DFT results

compound	space group	case	observed	functional	result
ZnPdO3	R-3	-	-	DFT (r2SCAN)	calculated smallest direct gap 1.63 eV
LiAgZn₂F₆	Immm, no. 71	-	-	hybrid DFT (HSE06)	calculated smallest direct gap 3.78 eV
Lu4In2O9	C2/m	-	-	hybrid DFT (HSE06)	calculated smallest direct gap 4.28 eV; density 9.35 g/cc
CuCl	P6₃, no. 173	-	CuCl (F-43m): band gap = 3.3 eV (approximate)	hybrid DFT (HSE06)	calculated smallest direct gap 3.41 eV
Ra₂AcSbO₆	R3, no. 146	-	-	r²SCANh	calculated smallest direct gap 4.58 eV; density 8.09 g/cc; energy relative to competing phases 132 meV atom⁻¹
MgVO₃	P1̄, no. 2	-	-	hybrid DFT (HSE06)	calculated smallest direct gap 3.05 eV
SrSO₄	Cmcm, no. 63	-	SrSO4 (celestite, Pnma): density = 4 g/cm³ (specific gravity, rounded)	hybrid DFT (HSE06)	calculated smallest direct gap 7.99 eV; density 3.45 g/cc; energy relative to competing phases -305 meV atom⁻¹
NaTl₂ScBr₆	Fm3̄m, no. 225	-	-	hybrid DFT (HSE06)	calculated smallest direct gap 4.38 eV
AlNb₃O₆	R3̄c, no. 167	no spin	-	DFT (r2SCAN)	calculated smallest direct gap 1.68 eV
RbRa2SbBr2	P-3m1	-	-	r²SCAN+rVV10	calculated smallest direct gap 1.30 eV
RbKMnAl₄O₉	Cm, no. 8	-	-	r²SCAN+U	calculated smallest direct gap 2.79 eV
RbSbO₂F₂	P4/mbm, no. 127	-	-	hybrid DFT (HSE06)	calculated smallest direct gap 4.10 eV; density 4.94 g/cc; energy relative to competing phases 5 meV atom⁻¹
Cd₃BeS₄	Pm, no. 6	-	-	r²SCANh	calculated smallest direct gap 2.61 eV; density 4.45 g/cc; energy relative to competing phases 74 meV atom⁻¹
vacancy-ordered double perovskite Cs2PtBr6	Fm-3m	-	optical gap = 1.88 eV (powder)	HSEsol	calculated smallest direct gap 2.45 eV; calculated E_gap with SO coupling 2.37 eV; density 5.16 g/cc; energy relative to competing phases -132 meV atom⁻¹
MnFe₂O₂F₄	Pnnm, no. 58	-	-	r²SCAN+U+rVV10	calculated smallest direct gap 2.34 eV
BaHfCl₆	R3̄, no. 148	-	-	r²SCAN+rVV10	calculated smallest direct gap 4.66 eV
Fr4Sn2S5	Cm	-	-	hybrid DFT (HSE06)	calculated smallest direct gap 3.11 eV
TlAgCu₂S₂	C2/m, no. 12	-	-	hybrid DFT (HSE06)	calculated smallest direct gap 1.12 eV
ordered YBr₀.₅Cl₂.₅	Amm2, no. 38	-	-	hybrid DFT (HSE06)	calculated smallest direct gap 4.39 eV
Mg₂P₃I	C2/c, no. 15	-	-	r²SCANh	calculated smallest direct gap 2.63 eV; density 3.15 g/cc; energy relative to competing phases 66 meV atom⁻¹
NaGa₂H₇	P2₁/c, no. 14	-	-	hybrid DFT (HSE06)	calculated smallest direct gap 6.01 eV
Na₇Ge₂SbO₁₀	C2/m, no. 12	-	-	hybrid DFT (HSE06)	calculated smallest direct gap 4.06 eV
Nb(BO₃)(TeO₃)	P1̄, no. 2	-	-	hybrid DFT (HSE06)	calculated smallest direct gap 4.46 eV; density 4.02 g/cc; energy relative to competing phases 47 meV atom⁻¹
Ba₂AcNbO₆	R3̄, no. 148	-	-	hybrid DFT (HSE06)	calculated smallest direct gap 4.84 eV
Na6(C2)(CN2)2	Fmmm	-	-	DFT (r2SCAN)	calculated smallest direct gap 4.70 eV
ZrVI6	R3	-	-	r²SCAN+rVV10	calculated smallest direct gap 1.07 eV
HBr₂	C2/m, no. 12	-	-	hybrid DFT (HSE06)	calculated smallest direct gap 3.62 eV
BiAlO₃	Cm, no. 8	-	-	hybrid DFT (HSE06)	calculated smallest direct gap 3.67 eV
BaAg2PbSe4	I222	-	-	hybrid DFT (HSE06)	calculated smallest direct gap 0.17 eV
tetragonal spinel MgMn₂O₄	-	-	-	r²SCAN+U+rVV10	calculated smallest direct gap 1.70 eV
SrAl₂O₄	Pc, no. 7	-	SrAl2O4 (P21): optical gap = 6.5 eV (onset of fundamental absorption in VUV spectra)	hybrid DFT (HSE06)	calculated smallest direct gap 5.64 eV
RbPSe₃	P3₁21, no. 152	-	-	HSEsol	calculated smallest direct gap 2.22 eV; density 3.89 g/cc; energy relative to competing phases -14 meV atom⁻¹